{"formula": "hexagonal HfMo2N3", "sg": "P-6m2, #187", "xc": "PET-MAD-S 1.6 (machine-learned potential)", "bulk modulus [GPa]": 289}
{"formula": "cubic CdLi3", "sg": "Fm-3m, #225", "xc": "vdW-DF2", "bulk modulus [GPa]": 26}
{"formula": "cubic perovskite rubidium germanium iodide", "xc": "PBE+SOC", "bulk modulus [GPa]": 18}
{"formula": "hexagonal InLiY6", "sg": "P-6m2, #187", "xc": "PET-MAD-S 1.6 (machine-learned potential)", "bulk modulus [GPa]": 38}
{"formula": "ScGaN2", "sg": "P3m1", "xc": "PET-MAD-S 1.6 (machine-learned potential)", "bulk modulus [GPa]": 154}
{"formula": "Sr2TiBiO6", "sg": "P4/mmm", "xc": "SevenNet-0 (machine-learned potential)", "bulk modulus [GPa]": 125}
{"formula": "zinc-blende gallium antimonide", "sg": "F-43m, #216", "case": "under 4 GPa", "xc": "PBE+D3(BJ)", "bulk modulus [GPa]": 69, "measured": "GaSb (zincblende, F-43m) at ambient pressure: bulk modulus = 56 GPa"}
{"formula": "rhombohedral AsGa7P6", "sg": "R3m, #160", "xc": "LDA", "bulk modulus [GPa]": 87}
{"formula": "orthorhombic As2In3P", "sg": "Imm2, #44", "xc": "r2SCAN", "bulk modulus [GPa]": 61}
{"formula": "rhombohedral Al3GaInN5", "sg": "R3m, #160", "xc": "SevenNet-l3i5 (machine-learned potential)", "bulk modulus [GPa]": 240}
{"formula": "Pd4In", "sg": "P-6m2", "xc": "PET-OMat-S (machine-learned potential)", "bulk modulus [GPa]": 127}
{"formula": "rhombohedral Cr2CuGaSe6", "sg": "R3, #146", "xc": "SevenNet-0 (machine-learned potential)", "remark": "doubtful: it relaxed to a cell whose proportions differ from the given one's by over 8%", "bulk modulus [GPa]": 19}
{"formula": "rock-salt zinc oxide", "sg": "Fm-3m, #225", "xc": "PET-MAD-S 1.6 (machine-learned potential)", "bulk modulus [GPa]": 178, "measured": "bulk modulus = 202.5 GPa (powder, 300 K, high-pressure X-ray diffraction)"}
{"formula": "cubic silver niobate", "sg": "Fd-3m, #227", "xc": "PBE", "bulk modulus [GPa]": 119}
{"formula": "rhombohedral MnO6PbTi2", "sg": "R3, #146", "xc": "PET-OMat-S (machine-learned potential)", "bulk modulus [GPa]": 115}
{"formula": "Sc3TiN4", "sg": "Pm-3m", "xc": "r2SCAN", "bulk modulus [GPa]": 232}